First-principles data

Task: estimate the rev-vdW-DF2 result for the orthorhombic WP$_{2}$ (100) surface (9.5 Å film).
Answer: calculated E$_{gap}$ 0.00 eV
As measured, bulk WP2 (Cmc21) has a band gap of 0 eV (a metal, no gap).

Q: What does HSE06 give for the BaLaNO (010) surface in #29 (8.6 Å film)?
A: The calculated E$_{gap}$ is 1.23 eV.

Task: estimate the HSE06 result for the (100) surface of magnesium boride (Mg$_{2}$B) in #12 (10.8 Å film).
Answer: calculated E$_{gap}$ 0.00 eV

Q: What does HSE06 give for LaYAg2O2 in Imma?
A: The calculated E$_{gap}$ is 0.00 eV.

Q: What does HISS give for the (11-20) surface of zirconium nitride (Zr$_{3}$N$_{2}$) in #160 (4.8 Å film)?
A: The calculated E$_{gap}$ is 0.00 eV.

Task: estimate the HSE06 result for the Mg$_{2}$Zn$_{3}$S$_{3}$Te$_{2}$ (11-20) surface in #160 (8.2 Å film).
Answer: calculated E$_{gap}$ 3.03 eV

Q: What does HSE06 give for Fr5Br4I in Immm?
A: The calculated E$_{gap}$ is 4.45 eV.

Q: What does WC give for the (0001) surface of Co in P6/mmm (10.4 Å film)?
A: The calculated E$_{gap}$ is 0.00 eV.
As measured, bulk Co (P63/mmc) has a band gap of 0 eV (a metal, no gap).